Calculated properties

Ba4TiRuO8 in Cmmm, no. 65, lattice fixed to that of Sr4TiRuO8 by DFT-PBEsol → magnetization M 0.14 Bohr magnetons per atom
In3Al2N2P3 in R3m, no. 160, -1% (0001) biaxial strain by PET-MAD-S 1.6 (machine-learned potential) → energy relative to the unstrained structure 2.495 meV per atom, direction-averaged in-plane stress σip (positive for tension) -2.041 GPa
WRuCoAl in Pmmm, no. 47 by BEEF-vdW → computed Eg 0.00 eV
Y4BiTe3 in P2/c by DFT-r2SCAN → density of electronic states g(E) within roughly 0.4 eV on either side of the Fermi level 0.504 states/eV per atom, energy difference ΔE with respect to the I4/mmm ordered configuration 1.721 meV per atom
SrMgAg2In2 in P-3m1, no. 164, +1% biaxial strain in (0001), no Poisson relaxation by TM (remark: doubtful) → energy relative to the unstrained structure 2.019 meV per atom
Hf3TiC2S2 in P-3m1, no. 164, +1.2% (0001) biaxial strain by DFT-PBEsol (remark: doubtful: the average over energy may be far from the value at the Fermi level itself, and can even change the other way) → density of electronic states g(E) within roughly 0.4 eV on either side of the Fermi level 0.221 states/eV per atom
TaTi3C2V2 in Pmm2, no. 25 by MS0 → density of electronic states g(E) within roughly 0.2 eV on either side of the Fermi level 0.863 states/eV per atom
MnCo2Ge in Fm-3m, no. 225, +2% (111) biaxial strain by TM → density of electronic states g(E) within roughly 0.2 eV on either side of the Fermi level 0.338 states/eV per atom, mean Fermi velocity ⟨vF⟩ 4.831 10⁵ m/s, near-EF spin polarization 96.89 %, largest atomic spin magnetic moment 3.051 Bohr magnetons; vs observed: unstrained MnCo2Ge (Fm-3m): ordered moment = 3.25 μB (for Mn, XMCD)
Ge2H12B2N2 in P2_1/c, no. 14 by rVV10 → formation enthalpy -0.14 eV/atom
NpB2Si in R-3m by DFT-PBEsol → mean atomic volume 14.6 Å3/atom
PtNiAl2 in I-4m2, no. 119 by DFT-r2SCAN → density of electronic states g(E) within roughly 0.2 eV on either side of the Fermi level 0.227 states/eV per atom, mean Fermi velocity ⟨vF⟩ 8.146 10⁵ m/s, polycrystalline shear modulus in the Voigt-Reuss-Hill approximation 54.78 GPa, VRH Young's modulus 149.9 GPa, relative energy vs. the Fm-3m polymorph 53.32 meV per atom, Poisson's ratio (Voigt–Reuss–Hill average) 0.368
C22H32Te4 in P-1, no. 2 by HSE06+D3(BJ) → conduction-band effective mass 2.11 m_0
cobalt metaborate in C2/c, no. 15, parallel spins by DFT (LDA) → magnetization M 0.43 Bohr magnetons per atom
Cr5Al2CN2 in R-3m, no. 166 by MACE-MPA-0 (machine-learned potential) (remark: not the ground state) → incompressibility 165 GPa
Cu2ZnSi2 in C2/m, no. 12 by DFT-r2SCAN → incompressibility 112 GPa
Ni3Pd2Cu in P-3m1, no. 164, at 3 GPa by mBEEF → magnetization M 0.58 Bohr magnetons per atom
AgNi3Cu2 in P-3m1, no. 164 by DFT-HSE06 (remark: doubtful) → formation enthalpy 0.01 eV/atom
Pd5GaP in P4/mmm, no. 123 by MACE-MPA-0 (machine-learned potential) → polycrystalline shear modulus in the Voigt-Reuss-Hill approximation 57.32 GPa, VRH Young's modulus 152.8 GPa, C11 209.7 GPa, C12 134.6 GPa, C13 115.2 GPa, C33 218.5 GPa
Nb2Pt3 in Immm, no. 71 by SCAN+rVV10 → computed Eg 0.00 eV
Ag2InSeS2 in Cc, +1% biaxial strain in the (001) plane by DFT-r2SCAN → mean atomic volume 25.2 Å3/atom
C22H18B2 in P2_1/c, no. 14, at 4 GPa by HSE06+D3 → distance from hydrogen to the furthest atom in its first coordination sphere 1.093 angstrom, ΔV/V0 -17.21 %
Ca5PdAg4 in P4/mmm, no. 123, +1% strain along [100], no Poisson relaxation by MS-B86bl → density of electronic states g(E) within roughly 0.2 eV on either side of the Fermi level 0.571 states/eV per atom
MnAgTl2Te4 in I-42m, no. 121 by DFT-PBEsol → aggregate shear-wave velocity VS 1.159 km s⁻¹, Debye temperature derived from elastic moduli 120.2 K
BePbN2 in I-42d, no. 122 by DFT-HSE06 → ρ 8.664 g/cc, average nearest-neighbour interatomic distance 1.891 angstrom, length of lattice vector a 4.540 angstrom, lattice constant c 9.085 angstrom, ⟨d⟩ from the Pb site to its 4 NNs 2.169 angstrom
C4H12Br6O4Ta2 in P-1, no. 2, at 1.5 GPa by TASK (remark: doubtful) → conduction-band effective mass 5.35 m_0
Zr4NbCN4 in R3m, no. 160 by BEEF-vdW (remark: doubtful: it includes the strain energy of another functional's geometry) → formation enthalpy -1.40 eV/atom
CrPd9Au2 in P4/mmm, no. 123 by DFT-r2SCAN → magnetization M 0.30 Bohr magnetons per atom
Sr2MnN2O8 in C2/m by DFT-PBEsol → formation enthalpy -1.32 eV/atom
N2Se3O in Cc, no. 9 by r2SCAN+D3(BJ) → ρ 3.991 g/cc, average nearest-neighbour interatomic distance 1.725 angstrom, length of lattice vector a 8.058 angstrom, b-axis lattice constant 9.471 angstrom, lattice constant c 6.982 angstrom, lattice angle β of the conventional cell 118.7 °
MgAg2GeTe4 in Fmm2, no. 42 by DFT-HSE06 → computed Eg 0.84 eV
Rb2GeBr2I2 in I4/mmm, no. 139 by DFT-PBEsol → direction-averaged hole mass mh (harmonic mean) 0.147 m_0, polycrystalline shear modulus in the Voigt-Reuss-Hill approximation 6.99 GPa, VRH Young's modulus 18.37 GPa, C11 41.43 GPa, C12 7.81 GPa
Li4CdN2 in C2/m, no. 12, +2.4% (0001) biaxial strain by r2SCAN+D4 → optical absorption threshold at 10 per micron 2.282 eV, spectral reflectance at 589 nm 27.64 %, index of refraction n for 589 nm light 3.201, index of refraction n for 193 nm light 1.435, extinction coefficient at 193 nm 1.111